Calculated properties

GGA-PBE run on CoAg [P4mm] (remark: doubtful: it includes the strain energy of another functional's geometry) finished: formation enthalpy = 0.33 eV/atom
GGA-PBE run on Pd-Ru-Fe compound PdRuFe4 [Cmme, no. 67], ε_biax = +2.4% in the (001) plane finished: maximum first-shell bond length around palladium = 3.078 Å, (001) out-of-plane strain = -1.842 %
GGA-PBEsol run on Mo-Ir-Cu-Al compound Mo3IrCuAl3 [P3m1, no. 156], ε_biax = +1% in the (0001) plane finished: mean atomic volume = 15.6 Å^3/atom
GGA-PBE run on Ge1 Hf2 Ni2 Si3 [Pm, no. 6] finished: mean atomic volume = 16.4 Å^3/atom
GGA-PBEsol run on titanium tin fluoride (TiSnF8), 2D sheet, +2% equibiaxial in-plane strain finished: calculated lowest direct band-gap energy E_dir = 3.847 eV
r²SCAN run on Pb5 S4 Se2 Sn1 [C2/m, no. 12] (remark: doubtful) finished: electron effective mass m* = 0.16 m0
r²SCAN run on B1 K2 O4 Sc1 [F-43m, no. 216] finished: electron effective mass m* = 0.47 m0
GGA-PBEsol run on Au-In-Sn compound Au3In4Sn2 [P-3m1, no. 164] finished: formation enthalpy = -0.22 eV/atom
PET-OMat-S (machine-learned potential) run on LiNbO3-type MgSnO3, -2% uniaxial strain parallel to [0001] finished: strain energy = 2.808 meV atom⁻¹, σ_uniaxial (tensile > 0) = -4.002 GPa
GGA-PBEsol run on Ag2 K2 Se1 Te1 [P4mm, no. 99], +2.4% uniaxial strain parallel to [001] finished: calculated band gap = 0.43 eV
GGA-PBE run on GaAlSe3 [C2/m] finished: lattice constant a = 16.43 Å, lattice parameter b = 3.858 Å, unit-cell edge length c = 7.469 Å, volumetric mass density = 4.798 g/cm3, mean nearest-neighbor separation = 2.471 Å, cell angle beta (conventional cell) = 102.8 deg
GGA-PBE run on HfGeSiN4 [Cm] finished: mean atomic volume = 11.4 Å^3/atom
GGA-PBE run on lanthanum cerium bromide (LaCeBr6) [P-6, no. 174], +1% uniaxial strain parallel to [11-20] finished: magnetization M = 0.12 μB/atom
MACE-MPA-0+D3(BJ) (machine-learned potential) run on YPtBi [F-43m], +1.6% uniaxial strain along [001], other dimensions held (remark: without LO-TO splitting) finished: highest Γ-point phonon frequency = 152 cm^-1
GFN1-xTB (tight binding) run on As1 In6 P5 [Cm, no. 8], -2% uniaxial strain parallel to [001] finished: mean atomic volume = 26.6 Å^3/atom
revPBE run on tantalum nickel silicide (TaNiSi) [F-43m, no. 216] finished: average DOS within approximately ±0.2 eV of the Fermi level = 0.755 states/eV per atom, average band velocity magnitude at EF = 3.690 10⁵ m/s
DFT-LDA run on W-Mo compound W3Mo [P2/m, no. 10], +0.75% uniaxial strain parallel to [100] finished: mean atomic volume = 15.4 Å^3/atom
PBE+D3(BJ) run on Na-In-Sn compound Na2InSn [P6_3/mmc, no. 194] finished: mean atomic volume = 28.5 Å^3/atom
GGA-PBE run on hexagonal YPdAl [P-62m] (remark: doubtful: it includes the strain energy of another functional's geometry) finished: formation enthalpy = -0.87 eV/atom
GGA-PBEsol run on Ba1 Hf1 O6 Pb1 Zr1 [Pmmm, no. 47], +2% [010] uniaxial strain, lateral dimensions fixed (remark: doubtful) finished: electron effective mass m* = 0.68 m0
GGA-PBEsol run on LiCuAsCl [Pmmn] finished: mean atomic volume = 18.8 Å^3/atom
optB88-vdW run on sodium bromide (NaBr) [Fm-3m, no. 225], fixed AgBr cell finished: hole eff. mass (directional harmonic avg.) = 0.934 m0, Hill shear modulus = 15.70 GPa, aggregate Young's modulus Y (VRH) = 40.33 GPa, elastic stiffness constant C11 = 68.89 GPa, elastic stiffness constant C12 = 12.37 GPa; vs experiment: unstrained NaBr (Fm-3m): shear modulus = 11.6 GPa, C12 = 10.01 GPa (300 K); unstrained NaBr (NaCl structure, Fm-3m): Young's modulus = 29.26 GPa (polycrystal, 298 K, Voigt-Reuss-Hill average of single-crystal constants, from single-crystal elastic constants); unstrained NaBr (NaCl type, Fm-3m): C11 = 39.7 GPa (single crystal, 298 K)
PBE+D3(BJ) run on Nb1 S3 Se5 W3 [Pm, no. 6], ε_biax = +1.2% in the (001) plane finished: mean atomic volume = 19.6 Å^3/atom
DFT-LDA run on ZnO [P4/mmm], -2.4% biaxial strain in the (001) plane finished: strain energy = 33.37 meV atom⁻¹
GGA-PBE run on Heusler AuCuZn2 [Fm-3m, no. 225] finished: mean atomic volume = 14.7 Å^3/atom; vs experiment: volume = 14.26 Å³/atom (diffraction)
GFN1-xTB (tight binding) run on Pd [Fm-3m, no. 225] finished: mean atomic volume = 15.8 Å^3/atom; vs experiment: volume = 14.71 Å³/atom (diffraction)
DFT-LDA run on titanium ruthenium oxide (TiRuO3) [R3c, no. 161] (remark: doubtful: it includes the strain energy of another functional's geometry) finished: formation enthalpy = -2.40 eV/atom
PET-MAD-S 1.6 (machine-learned potential) run on TiMoAl4 [Amm2] finished: bulk modulus K = 119 GPa
rev-vdW-DF2 run on hafnium niobium nitride (Hf3Nb2N5) [R-3m, no. 166] (remark: doubtful: it includes the strain energy of another functional's geometry) finished: formation enthalpy = -1.74 eV/atom
SevenNet-l3i5 (machine-learned potential) run on PtAuCu2Zn4 [Pmmm] finished: formation enthalpy = -0.25 eV/atom
GGA-PBEsol run on sodium lithium cadmium bromide (Na3Li3CdBr8) [C2/m, no. 12], ε_biax = -0.75% in the (100) plane (remark: doubtful) finished: hole eff. mass (directional harmonic avg.) = 1.466 m0
rigid-ion Morse (force field) run on Ge1 O8 Si2 Sn1 [Pm, no. 6] finished: lowest q = 0 optical phonon frequency ν_opt (minus sign if imaginary) = -99.94 cm^-1